BeMgS4Zn2 [No. 160] (-1.2% uniaxial strain along [1-100]) was studied in DFT (PBEsol), where its unit-cell edge length a equals 3.716 Å, its cell length c equals 37.12 Å, its density equals 3.255 g/cm³, its average nearest-neighbour interatomic distance equals 2.245 Å, its shortest Be–neighbor distance in the first coordination shell equals 2.077 Å and its longest Be bond length in the first coordination shell equals 2.247 Å.

A freestanding sheet of GeSb4SnTe8 (+4% biaxial strain in its plane) was studied in DFT (PBE), where its conduction band minimum below the vacuum level equals 4.69 eV.

Within MACE-MPA-0 (machine-learned potential), 2H-zinc monosulfide (started as wurtzite) is found to have a total energy with respect to the Cm structure of 3.35 meV per atom.

Within DFT (PBE), C6HfMo3Ta2 [No. 6] (+3.6% shear strain between [001] and [010]) is found to have a calculated bandgap energy of 0.00 eV.

LaPbTi [No. 194] was studied in DFT (PBE), where its DOS near EF (about ±0.2 eV) equals 1.239 states/eV per atom.

A freestanding sheet of ordered W0.5Mo0.5Se2 was studied in DFT (PBEsol), where its conduction band minimum below the vacuum level equals 3.81 eV.

CSi9 [No. 82] was studied in PET-OMat-S (machine-learned potential), where its E_f equals 0.06 eV per atom.

ordered PtGe0.5Si0.5 [No. 31] (-0.5% biaxial strain in the (010) plane) was studied in DFT (PBE), where its DOS near EF (about ±0.2 eV) equals 0.243 states/eV per atom, its energy difference ΔE with respect to the unstrained lattice equals 0.557 meV per atom and its average of the two in-plane principal stresses (tension taken as positive) equals -1.042 GPa.

Within PET-OMAD-S+D3(BJ) (machine-learned potential), BiSbSe2Te [No. 160] (+2% uniaxial strain along [1-100]) is found to have an average volume per atom of 27.3 Å³ per atom.

Within SevenNet-0 (machine-learned potential), GeSe2 (germanium(IV) selenide) [No. 43] (+2.25% biaxial strain in the (001) plane) (remark: doubtful: it relaxed to a cell whose proportions differ from the given one's by over 8%) is found to have an average volume per atom of 36.4 Å³ per atom.

Within rigid-ion Morse (force field), Ba2O6SnTi [No. 25] (+1% biaxial strain in the (010) plane) (remark: doubtful) is found to have an average volume per atom of 13.6 Å³ per atom.

Within SevenNet-l3i5 (machine-learned potential), C4Ge2Si5Sn [No. 8] is found to have a Debye temperature from elastic constants of 482.9 K.

ordered In0.5Al0.5N [No. 156] (+0.75% uniaxial strain along [1-100]) was studied in DFT (PBEsol), where its electron effective mass equals 0.14 m0.

MnCo7 [P4/mmm] (+1.5% uniaxial strain along [100]) was studied in DFT (PBEsol), where its DOS near EF (about ±0.2 eV) equals 1.498 states/eV per atom, its spin polarisation in the vicinity of the Fermi level equals -20.69 %, its largest local magnetic moment (spin contribution) equals 1.655 Bohr magnetons, its energy difference ΔE with respect to the unstrained lattice equals 1.375 meV per atom and its σ (uniaxial, tension positive) equals 2.896 GPa.

In the lab, Mo (Im-3m) shows a C44 of 110 GPa (bcc), a Poisson's ratio of 0.31 (polycrystal, 295 K), a longitudinal speed of sound of 6.3 km/s, a transverse speed of sound of 3500 m/s (polycrystal) and a Debye temperature of 377 K (b.c.c., 298 K). Within LAK, body-centered cubic molybdenum is found to have a second-order elastic constant C44 of 92.23 GPa, a ν_VRH of 0.299, a longitudinal wave speed cL in a polycrystal of 6.360 km/s, an aggregate shear-wave velocity VS of 3.402 km/s and a Debye temperature from elastic constants of 446.0 K.

Within BLYP, ordered MoGe0.5Si1.5 [No. 38] (remark: without LO-TO splitting) is found to have a maximum zone-center phonon frequency (no LO-TO splitting) of 366 1/cm.

CrFe4 [C2/m] (+3.6% uniaxial strain along [001], other dimensions held) was studied in DFT (PBEsol) (remark: doubtful), where its net spin moment equals 1.65 μB per atom.

Within PET-MAD-S 1.6 (machine-learned potential), GaAlP2 [P3m1] is found to have an average volume per atom of 20.4 Å³ per atom.

In the lab, unstrained SiSe2 (bulk chain structure of edge-sharing tetrahedra, Ibam) shows a highest zone-centre phonon of 515 cm⁻¹ (Raman). Within rev-vdW-DF2, orthorhombic silicon(IV) selenide (+3% biaxial strain in the (100) plane) (remark: without LO-TO splitting) is found to have a maximum zone-center phonon frequency (no LO-TO splitting) of 472 1/cm.

Within DFT-LDA, Mg2C (magnesium methanide) [No. 225] (remark: doubtful) is found to have a hole effective mass mh* harmonically averaged over directions of 0.388 m0.

Within DFT (PBE), CoNiSi2 [No. 31] is found to have an average volume per atom of 12.0 Å³ per atom.

Within DFT (PBE), YNi2B2C (yttrium nickel borocarbide) [No. 139] is found to have a ρ0λ along c of 12.41 10⁻¹⁶ Ω m².

In the lab, Bi (R-3m) shows a volume of 34.99 Å³/atom (4 K, diffraction). Bi (elemental bismuth) [No. 229] was studied in DFT (r2SCAN), where its average volume per atom equals 31.3 Å³ per atom.

Al4S2SeTe [No. 156] was studied in rVV10, where its average volume per atom equals 25.4 Å³ per atom.